{"formula": "Li3N", "sg": "Pm-3m", "xc": "hybrid DFT (HSE06)", "volume [Å³/atom]": 14.2, "measured": "Li3N (P6/mmm): volume 11.36 Å³/atom (diffraction)"}
{"formula": "SiSe2", "sg": "P-3m1", "xc": "DFT-LDA", "volume [Å³/atom]": 20.6, "measured": "SiSe2 (Ibam): volume 28.25 Å³/atom (diffraction)"}
{"formula": "Al4CoSc3", "sg": "Im-3m", "xc": "DFT (r2SCAN)", "volume [Å³/atom]": 17.8}
{"formula": "Ga3AuSc2", "sg": "P3m1", "xc": "HISS", "volume [Å³/atom]": 18.2}
{"formula": "Ca3SrS4", "sg": "P4/mmm", "xc": "DFT (PBEsol)", "volume [Å³/atom]": 23.5}
{"formula": "AlGaIn3N5", "sg": "Cm", "case": "at p = 4 GPa", "xc": "PET-OMat-S (machine-learned potential)", "volume [Å³/atom]": 13.6}
{"formula": "SO3", "sg": "P21/c", "case": "biaxial ε_∥ = +0.75%, (001) plane", "xc": "r2SCAN+D3(BJ)", "volume [Å³/atom]": 13.1, "measured": "unstrained SO3 (P21/c): volume 13.78 Å³/atom (diffraction)"}
{"formula": "GaB2P3", "sg": "P3m1", "case": "biaxial ε_∥ = -0.8%, (0001) plane", "xc": "PET-MAD-S 1.6 (machine-learned potential)", "volume [Å³/atom]": 14.1}
{"formula": "In2CuAgNi2", "sg": "P3m1", "case": "biaxial ε_∥ = -3%, (11-20) plane", "xc": "r2SCAN+rVV10", "volume [Å³/atom]": 14.4}
{"formula": "TiSrBaTe2Se2", "sg": "P21", "xc": "PBE0+SOC", "volume [Å³/atom]": 34.6}
{"formula": "BeZn4S5", "sg": "I-4m2", "xc": "PET-OMAD-S (machine-learned potential)", "volume [Å³/atom]": 18.1}
{"formula": "SnMg2SiAs4", "sg": "I-4", "xc": "HISS", "volume [Å³/atom]": 25.2}
{"formula": "PtPdCs4H4", "sg": "Cmmm", "xc": "r2SCAN+SOC", "volume [Å³/atom]": 26.6}
{"formula": "GeAs2S2Te2", "sg": "R3m", "xc": "rVV10", "volume [Å³/atom]": 25.4}
{"formula": "HfZrTi4", "sg": "Immm", "xc": "HSE12s", "volume [Å³/atom]": 19.1}
{"formula": "Ni4LaSc", "sg": "F-43m", "xc": "PET-OMat-S (machine-learned potential)", "volume [Å³/atom]": 15.2}
{"formula": "Sc2In2YN5", "sg": "R-3m", "xc": "DFT (PBEsol)", "volume [Å³/atom]": 12.3}
{"formula": "AlPtSr2", "sg": "Amm2", "xc": "BEEF-vdW", "volume [Å³/atom]": 30.6}
{"formula": "W", "sg": "Pm-3n", "case": "biaxial ε_∥ = +1.5%, (001) plane", "xc": "r2SCAN+rVV10", "volume [Å³/atom]": 16.2, "measured": "unstrained W (Pm-3n): volume 16.42 Å³/atom (diffraction)"}
{"formula": "Sn5Si2C", "sg": "P3m1", "case": "at 4 GPa", "xc": "hybrid DFT (HSE06)", "volume [Å³/atom]": 24.5}
{"formula": "Al2Ge2Se3S", "sg": "Fmm2", "xc": "HISS", "volume [Å³/atom]": 22.6}
{"formula": "NiIrSrBaO6", "sg": "F-43m", "xc": "MACE-MPA-0 (machine-learned potential)", "volume [Å³/atom]": 13.2}
{"formula": "GaPt2CaSr", "sg": "Imm2", "xc": "SCAN+rVV10", "volume [Å³/atom]": 21.8}
{"formula": "YLaSeTe", "sg": "R3m", "xc": "hybrid DFT (HSE06)", "volume [Å³/atom]": 28.5}